First-principles data

Task: estimate the MACE-MPA-0+D3(BJ) (machine-learned potential) result for In2Ga2AlSb5 (R3m).
Answer: volume 31.1 Å^3/atom

Q: What does PBE give for Sn₄SSeTe₂ (P2/m, No. 10)?
A: The volume is 29.2 Å^3/atom.

Task: estimate the PBE result for ordered Cd₀.₄Zn₀.₆O (R3m, No. 160) (+3% biaxial strain in the (10-10) plane).
Answer: volume 14.5 Å^3/atom

Q: What does PBEsol give for Ca₂MgOsO₆ (Fm3̄m, No. 225)?
A: The volume is 11.6 Å^3/atom.

Q: What does PET-OMAD-S (machine-learned potential) give for ordered CdS₀.₆Se₀.₄ (Cm, No. 8)?
A: The volume is 26.0 Å^3/atom.

Task: estimate the Stillinger-Weber (force field) result for ordered CdS₀.₅Se₀.₅ (Cm, No. 8).
Answer: volume 26.2 Å^3/atom

As measured, unstrained BeCl2 (Ibam) has a volume of 22.58 Å³/atom (diffraction).
Task: estimate the r2SCAN+D3(BJ) result for alpha-beryllium dichloride (Ibam, No. 72) (+2.4% biaxial strain in the (001) plane).
Answer: volume 22.9 Å^3/atom

Measurements on Na3SbSe4 (I-43m) find a volume of 26.38 Å³/atom (diffraction).
Q: What does PBEsol give for cubic sodium tetraselenoantimonate?
A: The volume is 25.4 Å^3/atom.

Q: What does PBE give for NaAuCl₂ (P4/mmm, No. 123)?
A: The volume is 22.3 Å^3/atom.

Experiment gives TiS2 (P-3m1) a volume of 18.96 Å³/atom (diffraction).
Q: What does PBE+D3(BJ) give for TiS₂ (titanium(IV) sulfide) (P3̄m1, No. 164)?
A: The volume is 18.0 Å^3/atom.

Q: What does PET-OMat-S (machine-learned potential) give for ordered Sn₀.₁Si₀.₄Ge₀.₅ (I4̄m2, No. 119) (-1.2% biaxial strain in the (001) plane)?
A: The volume is 23.0 Å^3/atom.

Task: estimate the PET-OMat-S (machine-learned potential) result for ordered Sn₀.₁₂₅Si₀.₈₇₅ (R3, No. 146) (at 4.5 GPa).
Answer: volume 18.8 Å^3/atom